Calculated properties

Within LDA, a sheet of SnGeS2 (-1.5% uniaxial strain in its plane, at right angles to a shortest lattice vector) is found to have a calculated energy band gap of 1.02 eV.

FeCoB$_{2}$ (I-4m2, tetragonal) (biaxial ε$_{∥}$ = -1.5%, (001) plane) was studied in PBE, where its total magnetic moment per atom equals 0.40 μ_B/atom.

Hf$_{2}$Si (dihafnium silicide) (R-3m, rhombohedral) was studied in rev-vdW-DF2, where its volume per atom equals 20.7 Å3/atom.

Within PET-MAD-S 1.6 (machine-learned potential), Ti$_{2}$CO$_{2}$ (I-4m2, tetragonal) (remark: without LO-TO splitting) is found to have a maximum zone-center phonon frequency (no LO-TO splitting) of 757 cm^-1.

Within PBE, TiW$_{4}$ (C2/m, monoclinic) (-1.5% strain applied along the [010] axis) is found to have a longest Ti–neighbour distance in the first coordination sphere of 2.791 angstrom and a mean lateral strain ε$_{lat}$ of 0.493 %.

A 2D form of CdSeMoO$_{6}$ (biaxial in-plane strain ε = -1.5%) was studied in HSE06@PBE, where its calculated minimum direct band gap equals 5.062 eV.

Within PBEsol, ordered Ge$_{0.75}$Si$_{0.25}$ (P-6m2, hexagonal) ([0001] axis strained by +2%, remaining dimensions unchanged) is found to have a ⟨d$_{NN}$⟩ of 2.434 angstrom, a shortest Si–X distance (X in the first shell) of 2.401 angstrom and a longest Si–neighbour distance in the first coordination sphere of 2.433 angstrom.

Within PW91, Mn3ZnO4 (R-3m) is found to have an average DOS within approximately ±0.2 eV of the Fermi level of 0.419 states/eV per atom, a spin polarisation near the Fermi level of 56.72 % and a maximum atom-resolved spin moment of 4.153 Bohr magnetons.

NaBiO$_{2}$ (C2/c, monoclinic) was studied in PBE, where its mass density equals 6.789 g/cm³, its ⟨d$_{NN}$⟩ equals 2.213 angstrom, its cell parameter a equals 7.370 angstrom, its lattice constant b equals 7.336 angstrom, its cell length c equals 5.979 angstrom and its cell angle beta (conventional cell) equals 127.0 °. In experiments on it, a = 7.392, b = 7.255, c = 5.882 Å (diffraction, on the paper's own axes).

Within PBEsol, Y$_{6}$ScAlN$_{8}$ (C2/m, monoclinic) is found to have an average distance from the Al site to its 6 nearest neighbors of 2.254 angstrom.

Within PET-OMAD-S (machine-learned potential), PbSnSTe (R3m) (at 2 GPa) is found to have a volume per atom of 27.2 Å3/atom.

Within PBEsol, IrCuAl6 (P-6m2) (at 5 GPa) is found to have a volume per atom of 14.7 Å3/atom.